DFT results

Compound; Space group; Case; Functional; Remark; Result; measured
MnCoFe3Ni3; No. 107; -; MACE-MPA-0 (machine-learned potential); -; "shear sound speed (polycrystalline) 2.904 km/s; elastic Debye temperature θ_D 427.8 K"; -
Ag2InGaTe4; I-42m; (100) surface, 15.7 Å film; HSE06 hybrid DFT; -; computed direct gap E_g,dir 1.310 eV; AgGa0.5In0.5Te2 (alloy, I-42d): band gap 1.12 eV (film, 295 K, optical absorption edge)
CoAl11; P-3m1; neutral Al-on-Co antisite, 48-atom cell, Co-rich; MS0; doubtful: it includes the strain energy of another functional's geometry; ΔE_f 0.79 eV; -
LaIrRhSnP(100) surface; No. 129; d_slab = 4.1 Å; vdW-DF2; -; workfunction 4.24 eV; -
CaN6; Fddd; -; HLE16; -; computed E_gap 4.09 eV; -
NbNi2Zn3; No. 123; -; DFT-LDA; -; N(E) within ~0.2 eV of E_F 0.518 states/eV per atom; -
BaMo2F8; No. 71; -; DFT (PBEsol); not the ground state; K_0 51 GPa; -
RbInPo; Cmcm; (001) surface, 5.5 Å film; DFT (PBEsol); -; computed E_gap 1.00 eV; -
Cs4Se2Te3S; No. 1; -; DFT (PBEsol); -; average volume per atom 39.5 Å^3/atom; -
CaYS2; No. 166; Pb incorporated on the Ca sublattice (PbCa), 1 out of 7; DFT-LDA; -; N(E) within ~0.4 eV of E_F 0.374 states/eV per atom; -
BaYPt2(110) surface; No. 123; d_slab = 5.0 Å; HSE12; -; workfunction 2.44 eV; -
TiW7; Im-3m; neutral W vacancy (next to 2 Ti and 6 W), 32-atom cell, W-rich; MACE-MPA-0 (machine-learned potential); -; ΔE_f 3.55 eV; -
GaS; No. 166; -; HSE06 hybrid DFT; -; "computed largest E_g near the Fermi energy 2.449 eV; computed energy gap between occupied and unoccupied states 2.449 eV"; GaS (3-layer polytype, R-3m): band gap 2.55 eV (film, room-temperature photoluminescence)
HgCr2O4; Fd-3m; In substituting for Hg, 1 in 4; GAM; doubtful: it includes the strain energy of another functional's geometry; energy of substitution -1.91 eV; -
CoPt4Ni2Cu; No. 99; Pd incorporated on the Ni sublattice (PdNi) (site 2 of 2), 12.5% Pd doping; r2SCAN meta-GGA; -; "N(E) within ~0.4 eV of E_F 0.916 states/eV per atom; near-E_F spin polarization -49.94 %; total magnetic moment per cell 19.93 Bohr magnetons; highest spin moment of any atom 2.179 Bohr magnetons"; -
Au2Al(001) surface; No. 141; d_slab = 17.1 Å; PET-OMAD-S (machine-learned potential); -; surface energy per unit area 0.71 J/m²; -
NaH3O2; No. 61; 2D sheet, 2 monolayers; r2SCAN+D3(BJ)-ATM; doubtful; directionally averaged hole effective mass (harmonic mean) 6.869 m₀; -
ThP2S6(100) surface; No. 84; d_slab = 13.9 Å; DFT (PBEsol); -; workfunction 5.50 eV; -
Cu3SbTe4; No. 31; -; DFT (PBEsol); -; K_0 57 GPa; -
MgHgO2; No. 15; -; HSE06 hybrid DFT; -; ΔH_f -1.47 eV per atom; -
La2Au6Al; No. 164; -; r2SCAN meta-GGA; -; average volume per atom 21.7 Å^3/atom; -
Zn4SbP3I4; No. 8; -; HSE06+D3(BJ); doubtful: it includes the strain energy of another functional's geometry; E_mix (ref. ZnSbI and ZnPI, both Cmcm) -7.277 meV/atom; -
ZnNiGaO4; No. 74; Au incorporated on the Zn sublattice (AuZn), 1 out of 4; DFT (PBEsol); -; "N(E) within ~0.4 eV of E_F 0.303 states/eV per atom; near-E_F spin polarization 53.21 %; total magnetic moment per cell 2.915 Bohr magnetons; highest spin moment of any atom 0.660 Bohr magnetons"; -
Ta5Al3C; P-31m; -; HSE06 hybrid DFT; -; N(E) within ~0.4 eV of E_F 0.282 states/eV per atom; -
SnPt3S5Te3; No. 1; -; HSE06+D3(BJ); -; N(E) within ~0.4 eV of E_F 0.100 states/eV per atom; -
V4InC2Sb; No. 187; Hg incorporated on the In sublattice (Hg_{In}), 1 out of 4; r2SCAN meta-GGA; -; N(E) within ~0.4 eV of E_F 0.744 states/eV per atom; -
Sn2PbMg2Se2Te3; Immm; -; HSE06 hybrid DFT; -; Sn–neighbour distance averaged over the 6 closest atoms 3.099 Å; -
Ga4Al2P3Sb3; No. 8; -; HSE06 hybrid DFT; doubtful: it includes the strain energy of another functional's geometry; ΔH_f -0.34 eV per atom; -
Re3SnS4Te4; R3m; Se substituting for Te (next to 2 Re and 1 Sn), 1 in 16; r2SCAN meta-GGA; -; N(E) within ~0.4 eV of E_F 0.391 states/eV per atom; -
La6In2GaGe; No. 22; -; OFR2; doubtful: it includes the strain energy of another functional's geometry; E_mix (ref. La3InGa and La3InGe, both Fmmm) -3.068 meV/atom; -
Cd4HgSe2Te3; R3m; (010) surface, 4.5 Å film; r2SCAN+D3(BJ); doubtful: it includes the strain energy of another functional's geometry; surface energy per unit area 0.31 J/m²; -
PtPd2Au; C2/m; (11-20) surface, 5.6 Å film; DFT (PBEsol); -; N(E) within ~0.2 eV of E_F 1.712 states/eV per atom; -